First-principles data

- Sr$_{2}$PtSe [P4/mmm, tetragonal]: PET-MAD-S 1.6+D3(BJ) (machine-learned potential) volume 29 Å³ per atom
- RbNaMgO$_{2}$ [C2/c, monoclinic], P = 15 GPa: DFT-LDA volume 13 Å³ per atom
- SrZnO$_{2}$ [Pnma, orthorhombic]: GGA-PBEsol volume 14 Å³ per atom [lab value: volume = 13.90 Å³/atom (diffraction)]
- MgCd5Te6 [C222]: SevenNet-l3i5 (machine-learned potential) volume 36 Å³ per atom
- InTe [P-3m1, trigonal]: DFT-LDA volume 33 Å³ per atom [lab value: InTe (Fm-3m): volume = 29.22 Å³/atom (diffraction)]
- TeBr3 [Cm], at 0.5 GPa: HSE06+D3 volume 34 Å³ per atom
- CrFe$_{4}$Co [F-43m, cubic]: HSEsol volume 13 Å³ per atom
- HgTe [F-43m, cubic], P = 8 GPa: Stillinger-Weber (force field) volume 29 Å³ per atom [lab value: HgTe (F-43m) at ambient pressure: volume = 33.70 Å³/atom (diffraction)]
- CrAlF$_{6}$ [R-3, rhombohedral]: HSE volume 12 Å³ per atom
- ZnCdSe2 [Cmmm]: LAK volume 28 Å³ per atom
- Cs6B2SO5 [Pm]: MACE-MPA-0 (machine-learned potential) volume 34 Å³ per atom
- orthorhombic SiS$_{2}$: r2SCAN+D3(BJ) volume 24 Å³ per atom [lab value: volume = 24.96 Å³/atom (diffraction)]
- Rb$_{2}$LiIrI$_{6}$ [P-3m1, trigonal], P = 4 GPa: optB88-vdW volume 32 Å³ per atom
- MgBi4O8 [P-1], -2% biaxial strain in the (001) plane: r²SCAN volume 15 Å³ per atom
- ordered InP$_{0.4}$As$_{0.6}$ [Cm, monoclinic], P = 6 GPa: HSE volume 25 Å³ per atom
- HfRuCuSi2 [I-4m2]: r²SCAN volume 15 Å³ per atom